Simulation summary

## BaSrTaSnO6 (P4/mmm), 2 + 2 superlattice
DFT (r2SCAN) results
theoretical density: 7.249 g/cc
average nearest-neighbor distance: 2.199 Å
unit-cell parameter a: 4.126 Å
c: 16.70 Å
average bond length from Ba to its 12 closest atoms: 2.967 Å
average bond length from Sr to its 12 closest atoms: 2.897 Å

## MoWS3Se (P3m1), 1 + 1 superlattice
GFN1-xTB (tight binding) results
remark: doubtful: it relaxed to a cell whose proportions differ from the given one's by over 8%
effective mass of electrons: 0.84 m_e

## Al2SeS, sheet, two layers, parallel, Se over Al
HSEsol results
electron affinity χ: 3.99 eV

## TaCo2Al (P4/mmm, #123)
revPBE results
computed band gap: 0.00 eV

## ZrTe2 (zirconium(IV) telluride), atomically thin sheet, bilayer, parallel stacking, Te over Zr
PBE+D3(BJ) results
WF: 4.86 eV

## LaCoNiGe2 (P4/nmm, #129), 1:1 superlattice
PET-OMat-S (machine-learned potential) results
formation energy per atom: -0.64 eV/atom

## Mg3In3SiGe (Pm), 1 + 1 superlattice
PET-MAD-S 1.6 (machine-learned potential) results
Hill-averaged shear modulus GH: 12.32 GPa
isotropic Young's modulus in the Voigt–Reuss–Hill (VRH) scheme: 33.11 GPa
highest phonon frequency at q = 0 for the cell used in the calculation: 287.4 cm-1

## Al2InGaP2As2 (P3m1, #156), 3:3 superlattice
DFT (PBE) results
average volume per atom: 23.6 Å3/atom

## SbSI (antimony sulphoiodide) (Pnma, #62)
PET-OMat-S+D3(BJ) (machine-learned potential) results
average volume per atom: 28.9 Å3/atom
experiment: volume 29.73 Å³/atom (diffraction)

## HfZrNbN3 (P3m1, #156)
DFT (r2SCAN) results
formation energy per atom: -1.66 eV/atom

## ordered CsI0.5Br0.5 (Pmma, #51), 4:4 superlattice
DFT (PBEsol) results
effective mass of electrons: 0.31 m_e

## LaGdPt2Bi2 (P-4m2, #115), 1:1 superlattice
RPBE results
maximum spin magnetic moment on a single atom: 7.084 μB